First-principles data

CsCuS (space group Cmcm) was studied in AM05, where its mean atomic volume equals 35.9 Å^3/atom.

SnS2 (space group P21/c) was studied in DFT (LDA), where its mean atomic volume equals 25.3 Å^3/atom.

As4Se3 (space group R-3m) (at 1.5 GPa) was studied in rVV10, where its mean atomic volume equals 23.2 Å^3/atom.

CdZnS2 (space group P-4m2) (P = 1.5 GPa) was studied in optPBE-vdW, where its mean atomic volume equals 22.7 Å^3/atom.

Within DFT-PBEsol, HfNbO4 (space group I-4m2) is found to have a mean atomic volume of 13.4 Å^3/atom.

Within MACE-MPA-0 (machine-learned potential), Fe2Ni (space group Cmmm) is found to have a mean atomic volume of 11.6 Å^3/atom.

Within MACE-MPA-0 (machine-learned potential), BaSrNi4 (space group Immm) is found to have a mean atomic volume of 21.6 Å^3/atom.

PdPtZn10 (space group C2/m) was studied in DFT-PBEsol, where its mean atomic volume equals 13.7 Å^3/atom.

cinnabar-type mercury(II) selenide (space group P3221) (-1.5% (11-20) biaxial strain) was studied in r2SCAN+D3(BJ)-ATM, where its mean atomic volume equals 26.2 Å^3/atom. In the lab, unstrained HgSe (F-43m) shows a volume of 28.15 Å³/atom (diffraction).

Within DFT-PBEsol, Au2InGaO4 (space group Pnnm) is found to have a mean atomic volume of 13.2 Å^3/atom.

Within PET-MAD-S 1.6 (machine-learned potential), AlGeO3 (space group P-31m) (at 5 GPa) is found to have a mean atomic volume of 11.3 Å^3/atom.

LaPt2Al2 (space group P4/mmm) was studied in DFT-PBEsol, where its mean atomic volume equals 19.4 Å^3/atom.

La2AgCu3 (space group Pmm2) was studied in DFT-PBEsol, where its mean atomic volume equals 20.9 Å^3/atom.

Within PET-OMat-S (machine-learned potential), YAlN2 (space group P3m1) (uniaxial strain ε = +1.5% along [1-100]) is found to have a mean atomic volume of 14.6 Å^3/atom.

Within DFT-PBEsol, Ta3In (space group P63/mmc) is found to have a mean atomic volume of 18.4 Å^3/atom.

Li2ClI (space group I-42d) (+1.5% biaxial strain in the (001) plane) was studied in vdW-DF3-opt1, where its mean atomic volume equals 25.5 Å^3/atom.

Pb2HgSnS4 (space group Pmm2) was studied in DFT-HSE06, where its mean atomic volume equals 24.8 Å^3/atom.

TaWPt6 (space group P-6m2) was studied in DFT-PBEsol, where its mean atomic volume equals 15.2 Å^3/atom.

Within rVV10, B2BrI5 (space group Pm) (P = 2 GPa) is found to have a mean atomic volume of 31.8 Å^3/atom.

Within SCAN+rVV10, Sn2AsTe (space group R-3m) is found to have a mean atomic volume of 27.1 Å^3/atom.

In2Al5As4P3 (space group R3m) was studied in revPBE0+SOC, where its mean atomic volume equals 23.6 Å^3/atom.

W6GeSi (space group Pm-3) was studied in rev-vdW-DF2, where its mean atomic volume equals 15.1 Å^3/atom.

Within MACE-MPA-0 (machine-learned potential), KVCl3 (space group P63/mmc) (remark: not the ground state) is found to have a mean atomic volume of 25.4 Å^3/atom.

Ga2NAs (space group P3m1) (+1.5% (11-20) biaxial strain) was studied in DFT-PBEsol, where its mean atomic volume equals 16.8 Å^3/atom.